Computed values

Calculations on TiRh2Zn in Pmmm with optB86b-vdW yield an atomic volume of 14.0 Å^3/atom.

With DFT (r2SCAN), we obtain for WMoSi2 in P4mm an atomic volume of 14.0 Å^3/atom.

With SOGGA11, we obtain for AlCuGa$_{2}$Ir$_{2}$Ti$_{3}$ in Amm2 an atomic volume of 15.4 Å^3/atom.

With MACE-MPA-0 (machine-learned potential), we obtain for Si5CGe4 in I-4m2 an atomic volume of 19.1 Å^3/atom.

With DFT (LDA), we obtain for TaW in Pmm2 an atomic volume of 16.6 Å^3/atom.

With DFT-PBEsol, we obtain for NbTa$_{4}$ in I4/mmm an atomic volume of 17.6 Å^3/atom.

With HSEsol, we obtain for Ba$_{2}$Sb in Fm$\bar{3}$m an atomic volume of 44.8 Å^3/atom.

Calculations on CdHgSe$_{2}$Sn$_{2}$ in Pm with MACE-MPA-0 (machine-learned potential) yield an atomic volume of 29.7 Å^3/atom.

Calculations on BaBiO$_{6}$Pd in P312 with MACE-MPA-0 (machine-learned potential) yield an atomic volume of 17.1 Å^3/atom.

With DFT-PBEsol, we obtain for Cd$_{3}$PbS$_{4}$ in Cm (biaxially strained by +3% in the (100) plane) an atomic volume of 26.1 Å^3/atom.

With DFT-PBEsol, we obtain for AlCdMgPt$_{2}$ in I$\bar{4}$m2 an atomic volume of 17.7 Å^3/atom.

Calculations on CoF$_{6}$Sr in R$\bar{3}$m ([1$\bar{1}$00] axis strained uniaxially by +1.5%) with DFT (r2SCAN) yield an atomic volume of 12.7 Å^3/atom.

With PBEsol+D3(BJ), we obtain for HgS$_{4}$Zn$_{3}$ in Cm (under an applied pressure of 2 GPa) an atomic volume of 19.6 Å^3/atom.

Calculations on wurtzite InP in P63mc with r2SCAN0 yield an atomic volume of 25.3 Å^3/atom. As measured, InP (F-43m) has a volume of 25.27 Å³/atom (diffraction).

With PET-MAD-S 1.6 (machine-learned potential), we obtain for cesium lead bromide in Cmcm (biaxially strained by +2.4% in the (010) plane) an atomic volume of 39.1 Å^3/atom. Measurements on unstrained CsPbBr3 (Pnma) find a volume of 39.83 Å³/atom (diffraction).

With LC-ωPBE, we obtain for CdI$_{4}$Li$_{2}$ in C2/m an atomic volume of 33.4 Å^3/atom.

Calculations on zinc indium selenide in P$\bar{4}$2m with HISS yield an atomic volume of 27.1 Å^3/atom. When ZnIn2Se4 (I-4) is measured, the volume is 26.60 Å³/atom (diffraction).

Calculations on ZrSnSSe3 in P3m1 (at 0.5 GPa) with HSE06+D3 yield an atomic volume of 25.0 Å^3/atom.

Calculations on RuPdNi2Si2 in P4mm with DFT-PBEsol yield an atomic volume of 12.1 Å^3/atom.

Calculations on Ge$_{4}$Si$_{2}$Ta$_{3}$ in C222 with AM05 yield an atomic volume of 15.2 Å^3/atom.

With PET-MAD-S 1.6 (machine-learned potential), we obtain for strontium nitride in C2/m an atomic volume of 21.2 Å^3/atom.

Calculations on tantalum(V) nitride in Cmcm (biaxially strained by +0.75% in the (010) plane) with DFT-PBEsol yield an atomic volume of 12.8 Å^3/atom. In experiments on unstrained Ta3N5 (Cmcm), the volume is 12.82 Å³/atom (diffraction).

Calculations on Br$_{3}$Cl$_{2}$IIn$_{2}$Mg$_{2}$ in Fmmm with TPSSh yield an atomic volume of 29.2 Å^3/atom.

Calculations on Al$_{3}$Au$_{2}$HfPtTi$_{2}$ in Amm2 with hybrid DFT (HSE06) yield an atomic volume of 16.9 Å^3/atom.

With PET-OMat-S (machine-learned potential), we obtain for CuNiP$_{2}$ in P$\bar{3}$m1 an atomic volume of 13.5 Å^3/atom.

Calculations on AgGe$_{2}$NiY in I$\bar{4}$m2 with DFT-PBEsol yield an atomic volume of 17.3 Å^3/atom.

With rSCAN, we obtain for RbY2InS4 in P-6m2 an atomic volume of 26.4 Å^3/atom.

Calculations on AsCs$_{2}$K$_{2}$Mg$_{4}$Sb$_{3}$ in I4mm with ωB97X yield an atomic volume of 33.9 Å^3/atom.

Calculations on MgPO3 in R-3 with r2SCAN+D4 yield an atomic volume of 9.3 Å^3/atom.

Calculations on TaRh in Pmma with WC yield an atomic volume of 15.6 Å^3/atom.

With BEEF-vdW, we obtain for Cu$_{2}$InMg$_{4}$ in R$\bar{3}$m an atomic volume of 19.5 Å^3/atom.

With OFR2, we obtain for HfInIr$_{2}$ in I4/mmm an atomic volume of 16.6 Å^3/atom.